Calculated properties

We ran PBE on the calcium zirconium hafnium oxide Ca3Zr2HfO9 [P-3m1] and found that its average volume per atom is 14.2 Å³ per atom. We ran vdW-DF-C09 on the magnesium phosphide Mg3P2 [P-3m1] (remark: without LO-TO splitting) and found that its highest Γ-point phonon frequency is 343 1/cm. When 4H-SiC [P63mc] (started as P63mc) is calculated with GFN1-xTB (tight binding), the bulk elastic modulus is 204 GPa. Experiment gives SiC (P63mc) a bulk modulus of 220 GPa (4H, 300 K). When otavite (CdCO3) [R-3c] is calculated with LDA (remark: without LO-TO splitting), the highest Γ-point phonon frequency is 1420 1/cm. In experiments on it, the highest zone-centre phonon is 1393 cm⁻¹ (powder, Raman at ambient conditions).